First-principles data

| crystal | symmetry | case | theory | remark | result | lab value |
|---|---|---|---|---|---|---|
| intermetallic Sc$_{4}$Pt$_{2}$AuAg (11-20) | R-3m, rhombohedral | 9.3 Å thick film | LDA | - | theoretical bandgap 0.00 eV | - |
| pentaniobium trisilicide | Fmmm, orthorhombic | bismuth replacing silicon ($\mathrm{Bi_{Si}}$) (site 3 of 3), 1 out of 12 | r2SCAN+SOC | - | density of states within about 0.4 eV of the Fermi energy 0.436 states/eV per atom | - |
| RbCaSb | P4/nmm | (100) surface, 8.0 Å film | HSE06 | - | theoretical minimum vertical band gap 1.294 eV | - |
| MgSnSb2 | I-42d | (110) surface, 6.9 Å film | HSE06 | - | average nearest-neighbour interatomic distance 2.786 Å; film thickness t from the outermost nuclear positions 5.357 Å; minimum interatomic distance 2.706 Å | - |
| ordered Ba$_{0.5}$Sr$_{0.5}$Ir | Pmc2$_{1}$, orthorhombic | - | PET-OMat-S (machine-learned potential) | - | polycrystalline shear modulus in the Voigt-Reuss-Hill approximation 19.17 GPa; VRH Young's modulus 51.43 GPa; highest Γ-point phonon frequency of the simulation cell 250.3 cm^-1; enthalpy of mixing ΔH$_{mix}$ from the Pnma end members BaIr and SrIr 11.80 meV/atom; ν (Hill average) 0.342; longitudinal sound speed in the polycrystalline material 3.079 km/s | - |
| WV3SeTe7 | Cm | neutral Te vacancy (site 5 of 7), 36-atom cell, from the pure elements | LDA | doubtful: it includes the strain energy of another functional's geometry | E$_{f}$ 1.21 eV | - |
| BaGa$_{2}$SiSe$_{6}$ | P1, triclinic | - | TPSS | - | theoretical width of the largest electronic gap close to E$_{F}$ 2.406 eV; theoretical energy gap between occupied and unoccupied states 2.406 eV | BaGa2SiSe6 (alloy, R3): band gap 2.88 eV |
| CaMnF5 | C2/c | - | r2SCAN+rVV10 | not the ground state | theoretical width of the largest electronic gap close to E$_{F}$ 1.228 eV; theoretical energy gap between occupied and unoccupied states 0.727 eV | - |
| Cr$_{4}$GeC$_{2}$As (11-20) | P-6m2, hexagonal | 7.3 Å thick film | PBEsol | - | average nearest-neighbour interatomic distance 2.054 Å; film thickness t from the outermost nuclear positions 6.492 Å; minimum interatomic distance 1.876 Å | - |
| intermetallic YSc$_{4}$Ir$_{5}$ (101) | P4/mmm, tetragonal | 9.5 Å thick film | r2SCAN | doubtful | work function φ 3.39 eV | - |
| NaBaAgSnSe$_{4}$ (100) | I-4, tetragonal | 3.7 Å thick film | optB88-vdW | - | EA 4.16 eV | - |
| intermetallic Mg$_{5}$Pt$_{4}$Zn$_{4}$ | P-1, triclinic | neutral vacant platinum site ($\mathrm{Va_{Pt}}$), supercell of 26 atoms | TASK | - | density of states within about 0.4 eV of the Fermi energy 0.270 states/eV per atom | - |